DFT results

We ran r2SCAN meta-GGA on the (0001) surface of Hf3Zr2Hg2C2N2 (R-3m) and found that its surface formation energy is 0.89 J m-2. When ThNi (Cmcm) is calculated with r2SCAN meta-GGA, the bulk modulus B is 83 GPa. When tusionite (MnSn(BO₃)₂) is calculated with r2SCAN+U, the maximum atomic magnetic moment μ_max is 4.33 Bohr magnetons, the magnetic polarization J is 0.00 T and the energy advantage of parallel spin alignment over the best alternative arrangement is -1 meV per magnetic atom. As measured, MnSn(BO3)2 (R-3) has a saturation moment per atom of 0.502 μB (powder, in a saturating field, 1.8 K, saturation magnetization in fields up to 14 T). When thallium(III) chloride (TlCl₃) (Pnnm, #58) is calculated with G0W0@r2SCAN, the calculated E_g (G0W0) is 2.94 eV. We ran r2SCAN meta-GGA on a (201) slab of Cu2 Ni1 Si1 (Cmce, #64) (NSP calculation) and found that its work function Φ is 4.91 eV. We ran r2SCAN meta-GGA on Mn1 O12 W6 (R-3, #148) and found that its calculated E_gap is 0.72 eV. We ran the study of a defect (r2SCAN, against HSE06's band edges) on interstitial H in Mg12TeS11 (P21/m) and found that its formation energy of the defect with the Fermi level at mid-gap, under growth conditions that favour it is 2.38 eV. When Cm₃TaO₇ (Cmcm, #63) is calculated with r2SCAN+rVV10, the ρ_calc is 11.05 g/cm^3, the signed distance to the hull of all other phases (positive above) is 6 meV per atom and the E_coh is 7.23 eV per atom. When potassium orthovanadate (K₃VO₄) (I-42m, #121) is calculated with r2SCAN meta-GGA, the calculated E_g (direct) is 4.21 eV. When the (011) surface of Rh2SnAs (P21/c) is calculated with r2SCAN+rVV10, the surface formation energy is 1.57 J m-2. We ran r2SCAN+rVV10 on a (10-1) slab of Cu3 S12 Sb4 Sr4 (P1, #1) and found that its surface formation energy is 0.48 J m-2. We ran r2SCAN+U ΔSCF, scaled to measurement on Ba1 I3 Tl1 (Pnma, #62) and found that its estimated lowest 4f→5d absorption energy of Ce³⁺ is 3.27 eV. We ran r2SCAN+rVV10 on a (01-1) slab of Gd1 Hg10 Li1 S8 Se4 (P1, #1) and found that its surface formation energy is 0.41 J m-2. We ran r2SCAN+rVV10 on magnesium indium sulfide (MgIn₂S₄) (Pnma, #62) and found that its net magnetic moment μ is 0.00 Bohr magnetons per atom. We ran r2SCAN meta-GGA on the (106) surface of LaTi3NbN5 (Pmmn) and found that its work function Φ is 2.39 eV. When a (130) slab of B3 Mo3 Ni1 (Cmcm, #63) (NSP calculation) is calculated with r2SCAN meta-GGA, the surface formation energy is 3.04 J m-2. We ran r2SCAN meta-GGA on Nb11WB12 (Imm2) and found that its heat of formation is -0.80 eV per atom. We ran r2SCAN+rVV10 on Au3 Pb7 Pt7 Sc3 Sn3 Zr7 (R3m, #160) and found that its atomic volume is 22.3 A^3/atom. When AuGe16F31 (Pm) is calculated with r2SCAN+rVV10, the heat of formation is -2.09 eV per atom. We ran r2SCAN meta-GGA on LiIrGa2 (Fm-3m) and found that its ρ_calc is 10.27 g/cm^3, its signed distance to the hull of all other phases (positive above) is -9 meV per atom, its E_coh is 4.13 eV per atom and its density of states at the Fermi level is 0.36 per eV per atom. We ran r2SCAN meta-GGA on As1 B1 Ca1 O5 (P3₁, #144) and found that its high-frequency dielectric constant ε_∞ (r2SCAN) is 3.00. We ran BEEF-vdW on a Hᵢ center in Al2 Au2 In1 Sn1 (P-4m2, #115) (remark: in a cell of 12 atoms) and found that its binding energy of an extra hydrogen atom to the host lattice is -1.03 eV and its volume occupied by a single inserted H atom is 10.3 Å³. We ran r2SCAN+D4 on copper monotelluride (CuTe) (P3m1, #156) and found that its modulus of rigidity is 14 GPa and its modulus of elasticity is 38 GPa. When a neutral Pd vacancy in BaPdPt2 (R-3m) (Pd-rich) is calculated with r2SCAN meta-GGA, the E_form is 0.63 eV.